DFT results

Compound, Space group, System, measured, Method, Remark, Result
zirconium(III) nitride, No. 194, at the lattice parameters of NbN, -, DFT (PBEsol), -, N(E) within ~0.2 eV of E_F 0.329 states/eV per atom; Fermi velocity averaged over the Fermi surface 6.269 10⁵ m/s
vanadium(IV) oxide, No. 136, at the lattice parameters of SnO2, -, WC, -, N(E) within ~0.2 eV of E_F 1.051 states/eV per atom; spin polarization around the Fermi energy 100 %; highest spin magnetic moment among all atomic sites 1.133 μB
AgLiCl2, No. 166, uniaxial strain ε = -0.5% along [0001], -, DFT (PBEsol), -, mean ε_trans 0.205 %
TiMo3CN3, No. 156, +0.8% biaxial strain parallel to (0001), -, vdW-DF-cx, -, computed energy gap 0.00 eV
SrC2N2Se2, No. 15, -, -, HSE06@PBE, -, computed energy gap 4.34 eV
ZrTaGe2, No. 25, P = 2.5 GPa, -, DFT (PBEsol), -, N(E) within ~0.2 eV of E_F 0.471 states/eV per atom
Cr4MoN5, No. 187, -, -, DFT (PBEsol), -, computed energy gap 0.00 eV
ZrFe6Ge6, No. 191, ferromagnetic configuration, -, DFT (PBE), -, net spin moment 0.86 Bohr magnetons per atom
calcite-type cobaltous carbonate, -, -, volume 9.37 Å³/atom (diffraction), MACE-MPA-0 (machine-learned potential), -, volume per atom 9.8 Å³/atom
TbFeAl, Amm2, -, -, DFT (PBE), -, ΔE_f -0.28 eV per atom
Sc3In2AlN6, C2/m, -, -, DFT (PBE), -, smallest first-neighbour distance of indium 2.277 Å; longest In bond length in the first coordination shell 2.328 Å
LiBaLaHf3O9, No. 156, -, -, DFT (PBE), -, harmonic mean of the directional hole effective masses 1.570 m_e
BaPbTi2O6, No. 25, -, -, PBEsol+U, doubtful, effective mass of electrons 0.76 m_e
Fe4BiP, P4mm, -, -, revPBE, doubtful: it includes the strain energy of another functional's geometry, ΔE_f 0.25 eV per atom
ordered In0.5Al0.5N, No. 166, at the lattice parameters of ScAlN2, "In0.5Al0.5N (alloy, wurtzite, P63mc): optical gap 2.56 eV (film, sputtered on sapphire, degenerate n-type 10^20-10^21 cm-3, Burstein-Moss shifted)", GW (G0W0 from PBE), -, computed energy gap 3.25 eV
ThRu3Si2, No. 191, +3% biaxial strain parallel to (11-20), -, DFT-LDA, -, N(E) within ~0.2 eV of E_F 0.739 states/eV per atom
MoZrTaTe6, -, isolated sheet, -, DFT (PBE), -, N(E) within ~0.2 eV of E_F 0.598 states/eV per atom; spin polarization around the Fermi energy -20.67 %; highest spin magnetic moment among all atomic sites 0.319 μB
ordered In0.25Ga0.75Se0.5S0.5, No. 156, -, -, PET-OMat-S+D3(BJ) (machine-learned potential), without LO-TO splitting, maximum zone-center phonon frequency (no LO-TO splitting) 318 cm⁻¹
ordered W0.5Mo0.5Se0.5Te1.5, No. 156, +2.4% biaxial strain parallel to (0001), -, rev-vdW-DF2, -, computed energy gap 0.21 eV
Ge2Y2Te5, No. 164, -1.5% biaxial strain parallel to (0001), -, rev-vdW-DF2, -, volume per atom 30.3 Å³/atom
HfTi2NbO8, Cmmm, -, -, r2SCAN meta-GGA, doubtful: it includes the strain energy of another functional's geometry, ΔE_f -3.28 eV per atom
3C-carborundum, No. 216, -, "band gap 2.3 eV (β, sphalerite, 298 K)", HSE06@PBE, -, computed energy gap 2.26 eV
InAlO3, No. 12, -, -, HSE06@PBE, -, computed smallest direct gap 3.573 eV
ordered GaP0.5As0.5, No. 8, -, "GaP0.5As0.5 (alloy, F-43m): band gap 2.0 eV (300 K)", HSE06@PBE, -, computed energy gap 1.68 eV